DFT results

GGA-PBEsol predicts that the (111) surface of cuprite (dicopper oxide) (d_slab = 10.0 Å) has a valence band maximum below the vacuum level of 4.92 eV. As measured, it has an ionisation energy of 5.78 eV ((111) face, 90 K, 6 eV laser photoemission).
GGA-PBEsol predicts that the (010) surface of FeNiB2 (Pmc21) (11.7 Å film) has an average distance from each atom to its closest neighbor of 1.924 angstrom, a film thickness (nucleus to nucleus) of 10.56 angstrom and a min. internuclear distance of 1.691 angstrom.
PET-MAD-S 1.6+D3(BJ) (machine-learned potential) gives AlGa3In3YN8 (Pm) a Voigt–Reuss–Hill shear modulus of 65.37 GPa, a VRH-averaged elastic modulus E of 172.3 GPa, a highest zone-center phonon frequency of the computed cell of 789.6 cm⁻¹, a mixing energy relative to In4Ga3AlN8 and Y4Ga3AlN8 in the Pm structure of 6.490 meV/atom, a Poisson's ratio (Hill) of 0.318 and a speed of sound (longitudinal, polycrystalline) of 6.374 km/s.
PBE+D3(BJ) gives neutral Se on the S site (SeS) (site 5 of 5) in Mo4S5SeTe2 (P3m1) (36-atom simulation cell, with respect to the elemental phases) an E_form of 0.41 eV.
DFT-LDA gives the (11-20) surface of In2PSb (R3m) (6.7 Å film) a valence band maximum below the vacuum level of 4.92 eV.
rVV10 predicts that a neutral W vacancy (VW) (site 1 of 2) in ordered W0.5Mo0.5Te2 (Pm) (supercell of 24 atoms) has a density of states within about 0.4 eV of the Fermi energy of 0.502 states/eV per atom.
PET-OMat-S (machine-learned potential) predicts that In3Al5N4P4 (Cm) has a heat of formation of -0.46 eV per atom.
PBE+D3 gives a neutral S vacancy (site 1 of 4) in Cd5S4Se (R3m) (30-atom cell, from the pure elements) (remark: doubtful: it includes the strain energy of another functional's geometry) an E_form of 3.04 eV.